Calculated properties

PET-OMat-S (machine-learned potential) run on Si5GeC6 (P31m) finished: average volume per atom = 10.8 Å3/atom
r²SCAN run on Ba4Zr2SnPbO12 (I4/mmm) finished: average volume per atom = 14.9 Å3/atom
LDA run on Te (C2) finished: average volume per atom = 32.1 Å3/atom [lab value: Te (P3221): volume 33.77 Å³/atom (diffraction)]
r2SCAN+D4 run on tetragonal BiOBr (P4/nmm) finished: average volume per atom = 21.1 Å3/atom [lab value: volume 20.64 Å³/atom (diffraction)]
PET-OMat-S (machine-learned potential) run on EuCo2Si2 (I4/mmm) finished: average volume per atom = 15.5 Å3/atom
r²SCAN run on W2MoSi6 (C222) finished: average volume per atom = 13.3 Å3/atom
PBE run on ScInN2 (Pmmn) finished: average volume per atom = 12.3 Å3/atom
LDA run on HfTi2NiSi4 (Pm) finished: average volume per atom = 14.4 Å3/atom
PBEsol run on Zn2SeTe (P-4m2) finished: average volume per atom = 25.1 Å3/atom
PBEsol run on PbSnTe2 (R-3m) finished: average volume per atom = 32.3 Å3/atom
PBEsol run on AlGa2As3 (Cmc21) finished: average volume per atom = 23.0 Å3/atom
PET-MAD-S 1.6+D3(BJ) (machine-learned potential) run on Ca2HfZrS6 (R3) finished: average volume per atom = 23.3 Å3/atom